Calculated properties

| Formula | Symmetry | experiment | Functional | Remark | ΔH_f [eV atom⁻¹] |
|---|---|---|---|---|---|
| tetragonal KSnO3 | #99 | - | PBE+D3 | - | -1.14 |
| trigonal MgSnPbBr6 | #149 | - | DFT (PBEsol) | - | -1.13 |
| GeHfSiN4 | P21/m | - | DFT (PBE) | doubtful: it includes the strain energy of another functional's geometry | -0.79 |
| monoclinic SnSi5 | #11 | - | r2SCAN meta-GGA | - | 0.08 |
| orthorhombic LiCuHgI4 | #16 | - | DFT (PBEsol) | - | -0.70 |
| tetragonal TiVO4 | #113 | - | r2SCAN+D3(BJ)-ATM | doubtful: it includes the strain energy of another functional's geometry | -2.96 |
| tetragonal ordered In0.25Ga0.75Te | #121 | - | r2SCAN meta-GGA | - | -0.24 |
| cubic Ba2ZnTeO6 | #225 | - | DFT (PBEsol) | - | -2.08 |
| orthorhombic Zr3ScB2C4 | #38 | - | DFT-LDA | doubtful: it includes the strain energy of another functional's geometry | -0.69 |
| tetragonal Ga2AlPAs2 | #119 | - | DFT (PBEsol) | - | -0.37 |
| orthorhombic Hf4TlSn2 | #65 | - | DFT-LDA | doubtful: it includes the strain energy of another functional's geometry | -0.08 |
| trigonal CaGe2 | #164 | - | PET-OMAD-S (machine-learned potential) | - | -0.51 |
| perovskite NaSbO3 | Pnma | - | SevenNet-0 (machine-learned potential) | - | -1.59 |
| tetragonal Ta2Mo2CN | #119 | - | DFT (PBEsol) | - | -0.51 |
| Sc3B2AlN6 | Cm | - | MACE-MPA-0 (machine-learned potential) | - | -1.24 |
| tetragonal CsHF2 | #140 | formation enthalpy -923.8 kJ/mol (single crystal, 298 K) | DFT-LDA | - | -2.52 |
| monoclinic As2Se3 | #14 | formation enthalpy -85.9 kJ/mol (at 298 K, by fluorine combustion calorimetry) | PET-OMat-S+D3(BJ) (machine-learned potential) | - | -0.09 |
| rhombohedral ScGa3O6 | #146 | - | PW91 | doubtful: it includes the strain energy of another functional's geometry | -2.18 |
| Sc8AlGaN10 | R-3m | - | r2SCAN meta-GGA | doubtful: it includes the strain energy of another functional's geometry | -1.89 |
| trigonal MnCo2 | #164 | - | DFT-LDA | - | 0.00 |
| trigonal Ru2Rh3Co3 | #156 | - | DFT-LDA | doubtful: it includes the strain energy of another functional's geometry | 0.11 |
| rhombohedral MgZnGe2O6 | #146 | - | PBE+D3 | - | -1.99 |
| trigonal TaTi5C4Si2 | #156 | - | DFT (PBE) | doubtful: it includes the strain energy of another functional's geometry | -0.84 |
| monoclinic HfZrSSe3 | #6 | - | DFT-LDA | doubtful: it includes the strain energy of another functional's geometry | -1.43 |